DFT results

Calculations on Cd2STe (P-4m2, #115) (under biaxial strain of +1.5% in the (110) plane) with DFT (PBE) yield an energy relative to the unstrained structure of 1.517 meV per atom and an average in-plane stress (σxx + σyy)/2 (tensile > 0) of 0.609 GPa. With DFT (PBE), we obtain for InGa2AlSb4 (Cm, #8) a min. optical phonon freq. at Γ (imag. as negative) of 17.71 cm^-1. Calculations on orthorhombic tridymite (SiO2) (C2221) (+1.5% uniaxial strain along [010]) with HSE06@PBE yield a theoretical minimum direct energy gap of 7.409 eV. Measurements on unstrained SiO2 (P42/mnm) find an optical gap of 8.75 eV (single crystal, 290 K, optical absorption threshold). Calculations on NbGe2 (I4/mmm, #139) (optimized from an Immm cell) with PET-OMAD-S (machine-learned potential) yield a mean atomic volume of 16.0 Å³/atom.